monoclinic Sb2SeS2 (C2/m) by r2SCAN+rVV10 → theoretical VBM–CBM gap 1.24 eV; vs measured: Sb2SeS2 (alloy, Pnma): band gap = 1.42 eV (film, optical transmission)
NdBi2CuO4Cl2 (I-4m2) by HSE06 (remark: 4f levels left out) → theoretical VBM–CBM gap 1.88 eV
cubic Rb2SrXeO6 (Fm-3m) by HSE06 → theoretical VBM–CBM gap 3.79 eV
monoclinic Mg2CdTe3 (Cc) by HSE06 → theoretical VBM–CBM gap 2.71 eV
cubic ZrOSe (P2_13) by HSE06 → theoretical VBM–CBM gap 2.95 eV
orthorhombic LiHf2ZrRu2Ir3Al2Si (Imm2) by TASK → theoretical VBM–CBM gap 0.82 eV
tetragonal Ba4Sb2Te (I-42d) by HSE06 → theoretical VBM–CBM gap 1.58 eV
AuI (Cmcm) by HSE06+D3 → theoretical VBM–CBM gap 2.96 eV